First-principles data

## CuLaTe (P-6m2)
SG4 results
computed Eg: 0.00 eV

## Cd2CoMgO4 (R3m)
r2SCAN results
remark: not the ground state
mean atomic volume: 13.9 Å3/atom

## AlC4HfNb2 (Pmmm)
PBEsol results
formation energy from the elements: -0.45 eV/atom

## CdMn2O6Ti (R3), using the CdMn2SnO6 cell parameters
PBEsol+U results
magnetization M: 0.80 μB per atom

## Cu2Lu (Fd-3m)
r2SCAN results
mass per unit volume: 10.54 g/cm³
⟨dNN⟩: 2.710 angstrom
unit-cell parameter a: 7.248 angstrom
average distance from the Cu site to its 6 nearest neighbors: 2.563 angstrom

## AlPdSi2Sr (I-4m2)
r2SCAN+rVV10 results
near-Fermi-level density of states (DOS, window half-width ≈ 0.2 eV): 0.229 states/eV per atom

## Mg2SO (Cmmm), +5.4% shear strain between [010] and [100]
r2SCAN+D3(BJ)-ATM results
static εr: 6.5

## NbNiB4 (Cmmm)
PBEsol results
formation energy from the elements: -0.37 eV/atom

## AsCa2PS6 (R3), (0001) in-plane biaxial strain of -0.5%
HSE06+D3 results
lowest Γ-point phonon frequency excluding acoustic modes (imaginary reported as negative): 39.06 cm⁻¹

## alpha-bismuth selenide, uniaxial [0001] strain of -4.5%
rVV10 results
remark: without LO-TO splitting
highest phonon wavenumber at q = 0 (without LO–TO splitting): 168 cm⁻¹
experiment: unstrained Bi2Se3 (rhombohedral, R-3m): highest zone-centre phonon 174 cm⁻¹ (Raman spectroscopy)

## F6NiSn2 (P-3)
rVV10 results
hole effective mass (harmonic mean over directions): 3.104 mₑ
isotropic shear modulus μ (Hill approximation): 22.58 GPa
Hill-averaged Young's modulus: 57.72 GPa
elastic modulus C11: 81.79 GPa
elastic modulus C12: 34.22 GPa
elastic modulus C13: 25.68 GPa

## AlAsOZn (Pca2_1)
HSE06 results
formation energy from the elements: -1.09 eV/atom

## La4O (Pm-3m)
HSE06 results
compression modulus: 46 GPa

## C2InSeTi4 (P-6m2)
r2SCAN results
electrical resistivity at 300 K: 17.6 μΩ cm

## β-tellurium trioxide, (10-10) in-plane biaxial strain of +1.6%
LDA results
mean atomic volume: 11.6 Å3/atom
experiment: unstrained TeO3 (R-3c): volume 11.35 Å³/atom (diffraction)

## ordered Ge0.5Sn0.5Se (C2/m)
r2SCAN results
unit-cell parameter a: 5.835 angstrom
lattice parameter b: 5.836 angstrom
lattice parameter c: 5.833 angstrom
mass per unit volume: 5.840 g/cm³
⟨dNN⟩: 2.916 angstrom
average distance d_avg from Ge to the 6 nearest atoms: 2.917 angstrom